Pd4ZnCuAl2 (space group Cmmm) by DFT (r2SCAN) => DOS within ~0.2 eV of EF 0.330 states/eV per atom
In2GaAs2Sb (space group P3m1) by DFT (r2SCAN) => mean atomic volume 29 Å³/atom
CaMgGe (space group P63/mmc) by DFT-PBEsol => crystal density 3.356 g cm⁻³, mean nearest-neighbour (NN) spacing 2.854 angstrom, a 4.612 angstrom, c-axis lattice parameter 7.360 angstrom, average Mg-site bond length (3 nearest neighbors) 2.663 angstrom
chalcopyrite CdGeAs2 by DFT-PBEsol (remark: without LO-TO splitting) => ω_max(Γ) 258 cm^-1; vs experimental value: highest zone-centre phonon = 273.7 cm⁻¹ (room-temperature micro-Raman)
Ba2SrS3 (space group Immm) by DFT (r2SCAN) => harmonic average of the effective mass of holes over crystal directions 0.610 m_e
Pd8Ag (space group I4/mmm) by BEEF-vdW => DOS within ~0.4 eV of EF 1.744 states/eV per atom
AlIn2Se2S2 (space group C2/m) by RPA@r2SCAN => heat of formation -0.7 eV atom⁻¹
Ta5Pd2 (space group I4/mmm) by MACE-MPA-0 (machine-learned potential) (remark: without LO-TO splitting) => ω_max(Γ) 162 cm^-1
Ag2In2TeSe3 (space group C2) by rSCAN (remark: doubtful: it includes the strain energy of another functional's geometry) => heat of formation -0.5 eV atom⁻¹
Hg2MgSeTe2 (space group Cm) by DFT-PBEsol => modulus of rigidity (Hill average) 13.07 GPa, VRH Young's modulus 35.54 GPa, isotropic Poisson ratio (VRH) 0.359, polycrystalline P-wave velocity 3.009 km/s, isotropic aggregate VS 1.410 km/s, Debye temperature from elastic constants 148.9 K
HgNi (space group Pm-3m), -2.25% biaxial strain in the (001) plane by vdW-DF2 => DOS within ~0.2 eV of EF 0.707 states/eV per atom, Fermi-surface average of vF 4.786 10⁵ m/s, energy relative to the unstrained structure 0.999 meV per atom, mean biaxial stress (tension positive) -0.212 GPa
Y2Rh3Al (space group R-3m) by DFT (r2SCAN) => 300 K lattice-scattering resistivity in the basal plane 29.20 μΩ·cm, c-axis resistivity due to electron-phonon scattering at room temperature 12.07 μΩ·cm, electron-phonon interaction constant lambda 0.290, electron mean free path λ (300 K) 8.525 nm
CsK4CuO2Se (space group P4/mmm), +1.5% uniaxial strain along [001], other dimensions held by LDA+U => computed minimum direct energy gap 1.419 eV
ScLu2TaO7 (space group Cmcm) by DFT-PBEsol => harmonic average of the effective mass of holes over crystal directions 1.732 m_e, modulus of rigidity (Hill average) 90.59 GPa, VRH Young's modulus 232.0 GPa, ω_max(Γ) of the simulation cell 906.8 cm^-1, isotropic Poisson ratio (VRH) 0.280, polycrystalline P-wave velocity 5.898 km/s
ScPd2Ga2 (space group P-3m1) by hybrid DFT (HSE06) => computed bandgap energy 0.0 eV
TiAgInSn (space group Pmmm) by vdW-DF-cx => mean atomic volume 19 Å³/atom
Pd4Au3Al (space group I4/mmm) by r2SCAN+SOC => mean atomic volume 16 Å³/atom
LaGaSe2 (space group P2_1), +3% biaxial strain in the (001) plane, other dimensions held by MACE-MPA-0 (machine-learned potential) => lowest zone-center optical phonon frequency (negative if imaginary) 45.64 cm^-1
Ag2HgSiS4 (space group I-42m) by DFT-PBEsol => modulus of rigidity (Hill average) 18.02 GPa, VRH Young's modulus 49.68 GPa, second-order elastic constant C11 83.22 GPa, second-order elastic constant C12 60.52 GPa, second-order elastic constant C13 60.61 GPa
La3CoAl3Si2 (space group P-62m) by LAK => DOS within ~0.2 eV of EF 0.330 states/eV per atom
SrZn2SnGe (space group I4mm), on the lattice of SrZn2GaGe by LAK => DOS within ~0.2 eV of EF 0.258 states/eV per atom
CoNiGaHg (space group Pmmm) by hybrid DFT (HSE06) => mean atomic volume 13 Å³/atom
NaC2N2Br (space group C2/m) by DFT-PBEsol => computed bandgap energy 4.8 eV
ZnCdO2 (space group P-4m2) by hybrid DFT (HSE06) (remark: doubtful: it includes the strain energy of another functional's geometry) => ΔE_mix vs. F-43m ZnO and F-43m CdO 25.69 meV per atom